Calculated properties

Within AM05, CoNiTe₄ (P-3m1) (SL with (m, n) = (1, 1)) is found to have a V/N of 22.3 Å^3/atom. Re6GaIr (P4/mmm) (1 + 1 superlattice) was studied in PBEsol, where its DOS near EF (about ±0.4 eV) equals 0.968 states/eV per atom. WMoSeSTe2 (P3m1) (2 + 2 superlattice) was studied in PBE+D3(BJ), where its D_calc equals 8.475 g cm⁻³, its average nearest-neighbor distance equals 2.560 Å, its unit-cell edge length a equals 3.352 Å, its length of lattice vector c equals 26.02 Å, its average distance from Se to its 3 nearest neighbors equals 2.535 Å and its average distance from S to its 3 nearest neighbors equals 2.429 Å. A 2D sheet of Bi₂SeTe₂ (bilayer, 180° twist, Te on top of Se) was studied in HSE06@PBE (remark: doubtful), where its CBM depth below vacuum equals 5.01 eV. Within LDA, a 2D sheet of BiSbSeTe₂ (remark: doubtful) is found to have an ionization energy of 5.76 eV. A 2D sheet of Ge₂Sb₂S₅ was studied in PBE0@PBE, where its computed direct gap Eg,dir equals 1.528 eV. Within LDA, HfTiNb2C2N2 (P3m1) (1 + 1 superlattice) is found to have a V/N of 10.5 Å^3/atom. A 2D sheet of indium monotelluride (InTe) (double layer, 180° relative rotation, Te facing a hollow of the other layer) was studied in HSE06@PBE, where its CBM depth below vacuum equals 3.75 eV. Within rev-vdW-DF2, a sheet of Si3H (two layers, turned 180°, H over H) is found to have a CBM depth below vacuum of 3.92 eV. A 2D sheet of ScGe₂SbS₅ (parallel-stacked bilayer, S on top of S) was studied in LDA (remark: doubtful), where its work function φ equals 6.49 eV. Within MACE-MPA-0 (machine-learned potential), Mn₃Fe₃SnGe (P3m1) (SL with (m, n) = (2, 2)) is found to have a V/N of 13.1 Å^3/atom. Sc₂GaN₃ (I4/mmm) was studied in SCAN (remark: doubtful: it includes the strain energy of another functional's geometry), where its formation energy equals -1.48 eV/atom. CuNi (P4/mmm) (3 + 3 superlattice) was studied in PBE, where its V/N equals 11.4 Å^3/atom. Mg₂ZnCdTe₄ (P-4m2) (SL with (m, n) = (1, 1)) was studied in PBEsol, where its computed band-gap energy equals 1.45 eV. Within PBE, BaSrHfZrO₆ (P4/mmm) (SL with (m, n) = (2, 2)) is found to have a V/N of 14.7 Å^3/atom. TaTiRu₂Rh₂Co₂ (Pmmm) (SL with (m, n) = (1, 1)) was studied in SevenNet-0 (machine-learned potential), where its bulk modulus equals 236 GPa. Within SevenNet-0 (machine-learned potential), C11b tungsten disilicide is found to have a V/N of 13.7 Å^3/atom. Measurements on it find a volume of 13.48 Å³/atom (diffraction). Within PBE, TaNbPSbS₂ (Cm) (SL with (m, n) = (1, 1)) is found to have a computed band-gap energy of 0.00 eV. A sheet of MoS2 (two layers, turned 180°, S over Mo) was studied in LDA, where its ionization energy equals 5.50 eV. Within r2SCAN, SnPbSeTe (P4/mmm) is found to have a formation energy of -0.41 eV/atom. Within PBE, MgCdZn₂S₃Te (Pmm2) (SL with (m, n) = (2, 2)) is found to have a formation energy of -0.78 eV/atom. A 2D sheet of MoSeTe (two monolayers in the same orientation, tellurium above selenium) was studied in PBE+D3(BJ), where its interlayer binding energy of the bilayer equals 0.365 J m-2. ordered RhSi₀.₅Ge₀.₅ (P2₁/c) (SL with (m, n) = (2, 2)) was studied in SevenNet-0 (machine-learned potential), where its bulk modulus equals 132 GPa. wurtzite mercury telluride was studied in PBE, where its V/N equals 36.9 Å^3/atom. As measured, HgTe (F-43m) has a volume of 34.01 Å³/atom (diffraction). Within SCAN, PdNiGe₂ (Pmn2₁) is found to have a DOS near EF (about ±0.4 eV) of 0.305 states/eV per atom. Within HSE06, a 2D sheet of ScSbSe₂Te (two monolayers in the same orientation, tellurium above selenium) (remark: doubtful: the gap is so narrow that the bands may be crossed or inverted) is found to have a computed direct gap Eg,dir of 0.064 eV. Within r2SCAN+D3(BJ), HfSnCl8 (P-1) (2 + 2 superlattice) (remark: doubtful) is found to have a mh* (harmonic average over directions) of 2.019 m₀. Within HSE06@PBE, a 2D sheet of platinum disulfide (PtS₂) (2L, θ = 0°, S aligned over a deeper S atom) (remark: doubtful: the step to a band edge, which was taken from another method's bands, may not hold here) is found to have an ionization energy of 5.90 eV. TaMoW₆ (R-3m) (SL with (m, n) = (1, 1)) was studied in LDA, where its DOS near EF (about ±0.4 eV) equals 0.454 states/eV per atom. VMoN₂ (P-3m1) was studied in PBEsol, where its DOS near EF (about ±0.4 eV) equals 0.471 states/eV per atom. A 2D sheet of SbGaSe₂Te (two monolayers in the same orientation, selenium above tellurium) was studied in PBE+D3(BJ), where its unit-cell edge length a equals 3.918 Å, its average nearest-neighbor distance equals 2.762 Å, its thickness t measured between outermost atomic centres equals 16.83 Å and its center-to-center interlayer distance equals 10.19 Å. Within PET-OMAD-S (machine-learned potential), Ti₂AlC MAX phase is found to have a V/N of 13.6 Å^3/atom.